First-principles data

Within PBE0, ordered Ba$_{0.5}$Ca$_{0.5}$HfO$_{3}$ (P4mm) (ordered P4mm structure with 67% unlike-atom pairs) is found to have a theoretical band gap E$_{g}$ of 5.9 eV. Within GW (G0W0 from PBE), C40 CrSi$_{2}$ (P6$_{2}$22) (under uniaxial strain of +1% in the [0001] direction) is found to have a theoretical lowest direct band-gap energy E$_{dir}$ of 0.715 eV. In experiments on unstrained CrSi2 (P6222), the smallest direct gap is 0.67 eV (optical absorption). A nanosheet of ordered Sn$_{0.5}$Ge$_{0.5}$Bi$_{2}$Se$_{4}$ was studied in DFT (LDA) (remark: doubtful), where its vacuum work function equals 5.5 eV. Within DFT-PBE, GeSiO4 (P3) (P3 order with 50% unlike pairs) is found to have an energy relative to the P321 ordering of 4.328 meV atom⁻¹. ErS (Fm-3m) (-1.2% uniaxial strain along [001]) was studied in MACE-MPA-0 (machine-learned potential) (remark: not the ground state), where its volume equals 20 Å³ per atom. When unstrained ErS (Fm-3m) is measured, the volume is 20.15 Å³/atom (diffraction). ordered AlP$_{0.5}$Sb$_{0.5}$ (R$\bar{3}$m) was studied in BLYP, where its E$_{form}$ equals -0.2 eV per atom. NbSnSe$_{3}$Te (P3m1) was studied in rVV10, where its DOS near E$_{F}$ (about ±0.2 eV) equals 0.653 states/eV per atom. Within DFT-PBE, a sheet of PbBi2Te4 is found to have a valence band maximum below the vacuum level of 5.5 eV.